DFT results

| formula | space group | system | expt. | functional | remark | result |
|---|---|---|---|---|---|---|
| SnGeSi4 | #8 | - | - | HSE | - | theoretical lowest direct band-gap energy E_dir 1.230 eV |
| Ti2CdI4 | #12 | (001) in-plane biaxial strain of -0.8% | - | r²SCAN | doubtful: the gap is so narrow that the bands may be crossed or inverted | theoretical lowest direct band-gap energy E_dir 0.234 eV |
| ZrS3 | Cmcm | +1% uniaxial strain along [001] | unstrained ZrS3 (ZrSe3 type, P21/m): smallest direct gap = 2.57 eV (single crystal, E perpendicular to b, optical absorption) | MN12-SX | - | theoretical lowest direct band-gap energy E_dir 2.079 eV |
| litharge (lead monoxide) | - | -2% [100] uniaxial strain | unstrained PbO (P4/nmm): smallest direct gap = 2.84 eV (300 K, optical absorption) | r2SCAN+rVV10 | - | theoretical lowest direct band-gap energy E_dir 2.670 eV |
| layered lithium niobite | - | -3.6% [11-20] uniaxial strain | - | GGA-PBEsol | - | theoretical lowest direct band-gap energy E_dir 1.457 eV |
| CuVF6 | #148 | - | - | LDA | - | theoretical lowest direct band-gap energy E_dir 0.361 eV |
| strontium hydride fluoride | #129 | - | - | LDA | - | theoretical lowest direct band-gap energy E_dir 2.416 eV |
| BiN2F5 | #71 | (100) in-plane biaxial strain of +1.5% | - | GW (G₀W₀@r2SCAN) | - | theoretical lowest direct band-gap energy E_dir 6.690 eV |
| BNH5Br | Cmc21 | - | - | HSE12 | - | theoretical lowest direct band-gap energy E_dir 7.082 eV; median of the optical transition energies 11.38 eV |
| Mg4HgS2Te3 | Cm | on the lattice of Cd4HgS2Te3 | - | HSE | - | theoretical lowest direct band-gap energy E_dir 1.933 eV |
| YHfNO2 | #24 | at p = 10 GPa | - | HSE | - | theoretical lowest direct band-gap energy E_dir 4.293 eV; direction-averaged hole mass mh (harmonic mean) 0.974 mₑ |
| C3BrN | P21/m | at 3 GPa | - | HSE06+D3 | - | theoretical lowest direct band-gap energy E_dir 4.445 eV; direction-averaged hole mass mh (harmonic mean) 1.163 mₑ |
| LiGaSe2 | I-42d | on the lattice of LiAlSe2 | unstrained LiGaSe2 (I-42d): band gap = 3.3 eV (powder, diffuse reflectance) | HSE | - | theoretical lowest direct band-gap energy E_dir 3.228 eV; direction-averaged hole mass mh (harmonic mean) 0.467 mₑ |
| MgHg4S4Se | #44 | - | - | PBE0 | - | theoretical lowest direct band-gap energy E_dir 1.395 eV |
| PbHfS3 | #160 | - | - | r²SCAN | - | theoretical lowest direct band-gap energy E_dir 2.111 eV |
| InGa5P2As4 | #156 | - | - | GGA-PBEsol | doubtful: the gap is so narrow that the bands may be crossed or inverted | theoretical lowest direct band-gap energy E_dir 0.080 eV |